Simulation summary

formula	symmetry	system	observed	theory	remark	result
tetragonal TiBaO$_3$	-	+1% (110) biaxial strain	-	DFT (PBEsol)	-	strain normal to the (110) plane -0.516 %
rhombohedral Zn$_5$MgO$_6$	R3	+2% (0001) biaxial strain	-	DFT (PBE)	-	hole mass (harmonic mean over directions) 0.609 m_e
trigonal SnGe$_3$	P3m1	+0.8% (0001) biaxial strain	-	DFT (PBEsol)	-	strain normal to the (0001) plane -0.290 %
MgLu2Se4	Fd-3m	-	-	PW91	doubtful: it includes the strain energy of another functional's geometry	formation energy -1.73 eV/atom
tetragonal GeS$_2$	P4$_2$/nmc	-3% (001) biaxial strain	unstrained GeS2 (amorphous): optical gap 3.15 eV	GW (G0W0 from PBE)	-	computed band gap 2.44 eV
trigonal Be$_3$CdS$_2$Se$_2$	P3m1	P = 8 GPa	-	hybrid DFT (HSE06)	-	computed band gap 1.79 eV
hexagonal ThSi	P6$_3$/mmc	-	ThSi (Pnma): volume 24.08 Å³/atom (diffraction)	DFT (PBEsol)	-	volume 32.5 Å³/atom
orthorhombic NbBiPb$_2$O$_6$	Amm2	-	-	SevenNet-0+D3(BJ) (machine-learned potential)	-	formation energy -1.68 eV/atom